At the PET-MAD-S 1.6 (machine-learned potential) level, SrVAsO6 (P312) shows an elastic constant C44 of 43.15 GPa, a Poisson's ratio (Hill average) of 0.315, a longitudinal speed of sound in a polycrystal of 6.380 km/s, a transverse speed of sound in a polycrystal of 3.315 km/s and an elastic Debye temperature of 474.3 K.
At the MACE-MPA-0 (machine-learned potential) level, Mg3Pd4Cd2 (P-3m1) (on the lattice of Mg3Pd4In2) shows an elastic constant C44 of 22.19 GPa, a Poisson's ratio (Hill average) of 0.374, a longitudinal speed of sound in a polycrystal of 3.764 km/s, a transverse speed of sound in a polycrystal of 1.686 km/s and an elastic Debye temperature of 218.1 K.
At the PET-OMat-S (machine-learned potential) level, TiFeAs (P-62m) shows an elastic constant C44 of 85.21 GPa, a Poisson's ratio (Hill average) of 0.302, a longitudinal speed of sound in a polycrystal of 5.358 km/s, a transverse speed of sound in a polycrystal of 2.852 km/s and an elastic Debye temperature of 397.2 K.
According to DFT-PBEsol, ZrSi5N8 (F-43m) has an elastic constant C44 of 181.6 GPa, a Poisson's ratio (Hill average) of 0.283, a longitudinal speed of sound in a polycrystal of 10.10 km/s, a transverse speed of sound in a polycrystal of 5.555 km/s and an elastic Debye temperature of 879.7 K.
According to PET-OMat-S (machine-learned potential), NiAg4 (I4/mmm) has an elastic constant C44 of 48.72 GPa, a Poisson's ratio (Hill average) of 0.378, a longitudinal speed of sound in a polycrystal of 3.688 km/s, a transverse speed of sound in a polycrystal of 1.631 km/s and an elastic Debye temperature of 216.3 K.
At the PET-OMat-S (machine-learned potential) level, Sc2MnCo3 (P-3m1) shows an elastic constant C44 of 57.64 GPa, a Poisson's ratio (Hill average) of 0.291, a longitudinal speed of sound in a polycrystal of 5.605 km/s, a transverse speed of sound in a polycrystal of 3.045 km/s and an elastic Debye temperature of 419.8 K.
According to SevenNet-0 (machine-learned potential), Pt2Zr2O (P4/mmm) has an elastic constant C44 of 68.54 GPa, a Poisson's ratio (Hill average) of 0.333, a longitudinal speed of sound in a polycrystal of 5.803 km/s, a transverse speed of sound in a polycrystal of 2.901 km/s and an elastic Debye temperature of 390.0 K.
According to PET-OMAD-S (machine-learned potential), Rh2Al2Sn (P-3m1) (in the Rh2In2Sn lattice) has an elastic constant C44 of 40.69 GPa, a Poisson's ratio (Hill average) of 0.301, a longitudinal speed of sound in a polycrystal of 4.373 km/s, a transverse speed of sound in a polycrystal of 2.333 km/s and an elastic Debye temperature of 291.3 K.
At the DFT-PBEsol level, Cu shows an elastic constant C44 of 91.82 GPa, a Poisson's ratio (Hill average) of 0.341, a longitudinal speed of sound in a polycrystal of 5.114 km/s, a transverse speed of sound in a polycrystal of 2.512 km/s and an elastic Debye temperature of 373.7 K. Measurements on it find a C44 of 75.4 GPa (cubic, single crystal, 298 K), a Poisson's ratio of 0.33 (polycrystal, cast), a longitudinal speed of sound of 5010 m/s (298 K, rolled), a transverse speed of sound of 2.27 km/s (298 K) and a Debye temperature of 343 K (calorimetric, low temperature).
At the DFT-PBEsol level, Gd2O3 (P63/mmc) shows an elastic constant C44 of 56.19 GPa, a largest spin moment on one atom of 6.872 μB, a Poisson's ratio (Hill average) of 0.327, a longitudinal speed of sound in a polycrystal of 5.184 km/s, a transverse speed of sound in a polycrystal of 2.628 km/s and an elastic Debye temperature of 350.6 K. As measured, Gd2O3 (C2/m) has a Debye temperature of 362 K (polycrystal, from elastic constants, sonic resonance). As measured, Gd2O3 (cubic, Ia-3) has a Poisson's ratio of 0.276 (293 K).
According to PET-OMat-S (machine-learned potential), Hf2Co2Au (P4/mbm) has an elastic constant C44 of 68.58 GPa, a Poisson's ratio (Hill average) of 0.352, a longitudinal speed of sound in a polycrystal of 4.034 km/s, a transverse speed of sound in a polycrystal of 1.927 km/s and an elastic Debye temperature of 256.5 K.
According to DFT-PBEsol, W5Mo3 (P4/mmm) has an elastic constant C44 of 137.3 GPa, a Poisson's ratio (Hill average) of 0.291, a longitudinal speed of sound in a polycrystal of 5.609 km/s, a transverse speed of sound in a polycrystal of 3.046 km/s and an elastic Debye temperature of 405.3 K.
According to SevenNet-0 (machine-learned potential), Ca3RuFe2O9 (P4/mmm) has an elastic constant C44 of 22.77 GPa, a Poisson's ratio (Hill average) of 0.361, a longitudinal speed of sound in a polycrystal of 6.500 km/s, a transverse speed of sound in a polycrystal of 3.033 km/s and an elastic Debye temperature of 447.2 K.
According to MACE-MPA-0 (machine-learned potential), Sr2CuNiO3Se (P4/nmm) has an elastic constant C44 of 22.12 GPa, a Poisson's ratio (Hill average) of 0.286, a longitudinal speed of sound in a polycrystal of 4.423 km/s, a transverse speed of sound in a polycrystal of 2.421 km/s and an elastic Debye temperature of 316.4 K.
At the MACE-MPA-0 (machine-learned potential) level, Mg2SnTe3 (P-3m1) shows an elastic constant C44 of 28.65 GPa, a Poisson's ratio (Hill average) of 0.255, a longitudinal speed of sound in a polycrystal of 3.684 km/s, a transverse speed of sound in a polycrystal of 2.114 km/s and an elastic Debye temperature of 227.8 K.
At the MACE-MPA-0 (machine-learned potential) level, Sn3FeNi12 (P4/mmm) shows an elastic constant C44 of 107.9 GPa, a Poisson's ratio (Hill average) of 0.298, a longitudinal speed of sound in a polycrystal of 5.554 km/s, a transverse speed of sound in a polycrystal of 2.978 km/s and an elastic Debye temperature of 427.5 K.